{"formula": "monoclinic Hf₂MoO₈Zr", "sg": "P2", "xc": "PBE", "mean Mo-site bond distance (CN = 6) [angstrom]": 2.051}
{"formula": "trigonal AsGa₂P", "sg": "P3m1", "case": "-3% isotropic strain within the (0001) plane", "xc": "LDA", "E_strained − E_unstrained [meV per atom]": 24.15, "avg. in-plane stress (+ = tension) [GPa]": -6.477}
{"formula": "monoclinic InO₃Sc", "sg": "C2/m", "case": "5 GPa", "xc": "HSEsol", "calculated minimum vertical band gap [eV]": 4.729}
{"formula": "rhombohedral C₃Ge₂PbSi₄", "sg": "R3m", "xc": "rev-vdW-DF2", "cell volume per atom [Å3/atom]": 15.3}
{"formula": "Hf6CN3", "sg": "Pm", "case": "-0.75% biaxial strain in the (100) plane", "xc": "PBEsol", "cell volume per atom [Å3/atom]": 13.6}
{"formula": "monoclinic Ba₂O₉SrTi₃", "sg": "Pm", "case": "-0.8% isotropic strain within the (001) plane", "xc": "PBE", "a [angstrom]": 4.032, "b-axis length [angstrom]": 3.935, "lattice constant c [angstrom]": 12.39, "ρ [g/cc]": 5.491, "average nearest-neighbor distance [angstrom]": 2.056, "shortest bond length from Sr to its first coordination sphere [angstrom]": 2.648}
{"formula": "rhombohedral LaO₆ScY₂", "sg": "R3", "xc": "LDA", "electron effective mass [mₑ]": 0.79}
{"formula": "ZrFe4Al8", "sg": "I4/mmm", "case": "spins ferromagnetic", "xc": "WC", "density of states N(E) averaged over approximately EF ± 0.4 eV [states/eV per atom]": 0.546, "electron spin polarization in an energy window around EF [%]": -17.66, "largest atomic spin magnetic moment [μB]": 1.281}
{"formula": "orthorhombic CdMg₃Se₂Te₂", "sg": "Pmmm", "xc": "MS2", "electron effective mass [mₑ]": 0.16}
{"formula": "orthorhombic AgH₂LiO₂", "sg": "Pma2", "xc": "PW91", "calculated VBM–CBM gap [eV]": 1.47}
{"formula": "tetragonal HfO₄Sn", "sg": "P-42₁m", "xc": "PBE", "cell volume per atom [Å3/atom]": 12.7}
{"formula": "orthorhombic CuNa₃O₂", "sg": "Ibam", "case": "-0.8% isotropic strain within the (001) plane", "xc": "PBE", "calculated minimum vertical band gap [eV]": 1.335}
{"formula": "trigonal AlGaP₂", "sg": "P3m1", "case": "5 GPa", "xc": "LDA", "cell volume per atom [Å3/atom]": 18.8}
{"formula": "cubic gold monoselenide (AuSe)", "sg": "Fm-3m", "xc": "PBE+D3(BJ)", "cell volume per atom [Å3/atom]": 20.1, "experiment": "AuSe (C2/m): volume = 23.11 Å³/atom (diffraction)"}
{"formula": "YInN2", "sg": "R-3m", "xc": "LDA", "Debye temperature from elastic wave velocities [K]": 496.2}
{"formula": "orthorhombic CrMo₇N₈", "sg": "Pmm2", "case": "+1.2% isotropic strain within the (001) plane", "xc": "MACE-MPA-0 (machine-learned potential)", "cell volume per atom [Å3/atom]": 9.9}
{"formula": "MoSe2", "case": "sheet, on the lattice of MoS2", "xc": "LDA", "valence band maximum below the vacuum level [eV]": 5.42}
{"formula": "Ru2Ni", "sg": "P63/mmc", "xc": "SevenNet-l3i5 (machine-learned potential)", "Hill shear modulus [GPa]": 80.84, "modulus of elasticity (Hill average) [GPa]": 216.8, "c11 [GPa]": 339.2, "c12 [GPa]": 197.0, "c13 [GPa]": 129.8, "c33 [GPa]": 455.9}
{"formula": "wurtzite GeSi", "case": "[11-20] axis strained uniaxially by -1.2%", "xc": "PBEsol", "avg. transverse strain εT [%]": 0.225}
{"formula": "trigonal S₃SeSn₂", "sg": "P3m1", "case": "2 GPa", "xc": "MACE-MPA-0+D3(BJ) (machine-learned potential)", "cell volume per atom [Å3/atom]": 22.1}
{"formula": "rhombohedral As₂PbS₂Te₂", "sg": "R-3m", "xc": "r2SCAN+rVV10", "calculated VBM–CBM gap [eV]": 0.65}
{"formula": "trigonal As₆BGa₅", "sg": "P3m1", "case": "+3% isotropic strain within the (10-10) plane", "xc": "rSCAN", "remark": "doubtful: the gap is so narrow that the bands may be crossed or inverted", "calculated minimum vertical band gap [eV]": 0.120}
{"formula": "Ag2Pb", "sg": "Fm-3m", "case": "on the lattice of Mg2Pb", "xc": "PW91", "density of states N(E) averaged over approximately EF ± 0.2 eV [states/eV per atom]": 0.437, "avg. Fermi velocity vF [10⁵ m/s]": 9.325}
{"formula": "bcc potassium", "xc": "PBE", "density of states N(E) averaged over approximately EF ± 0.2 eV [states/eV per atom]": 0.746, "avg. Fermi velocity vF [10⁵ m/s]": 8.349, "ħω_p (directional average) [eV]": 4.176, "product of resistivity and electron mean free path, averaged over directions [10⁻¹⁶ Ω m²]": 22.28, "experiment": "plasma energy = 3.72 eV (bcc, optical)"}
{"formula": "tetragonal LuO₃Y", "sg": "I4/mcm", "xc": "PBE0", "calculated minimum vertical band gap [eV]": 4.823}
{"formula": "hexagonal MoTe₄Ti", "sg": "P-6m2", "case": "applied [1-100]–[11-20] shear of +0.75%", "xc": "LDA", "density of states N(E) averaged over approximately EF ± 0.2 eV [states/eV per atom]": 0.362}
{"formula": "tetragonal Os₂Si₂Th", "sg": "I4/mmm", "case": "[001] axis strained uniaxially by +3%", "xc": "PBEsol", "lowest zone-center optical phonon frequency (negative if imaginary) [cm⁻¹]": 96.48}
{"formula": "Cd2PF", "sg": "R-3m", "case": "at 5 GPa", "xc": "PBEsol", "remark": "doubtful", "density of states N(E) averaged over approximately EF ± 0.2 eV [states/eV per atom]": 0.034}
{"formula": "rhombohedral AlCGaO", "sg": "R3m", "case": "20 GPa", "xc": "RPBE", "remark": "without LO-TO splitting", "ω_max(Γ) [cm⁻¹]": 757}
{"formula": "Ca2H3PO6", "sg": "P-62m", "xc": "GLLB-SC", "calculated VBM–CBM gap [eV]": 4.22}
{"formula": "10H-silicon carbide", "sg": "P3m1", "case": "[0001] axis strained uniaxially by -2.4%", "xc": "EDIP (force field)", "E_strained − E_unstrained [meV per atom]": 7.670, "longitudinal stress in uniaxial tension (+) or compression (−) [GPa]": -9.839}
{"formula": "molybdenum disulphide (MoS₂)", "case": "2D sheet", "xc": "rSCAN", "E_vac − EF [eV]": 6.07}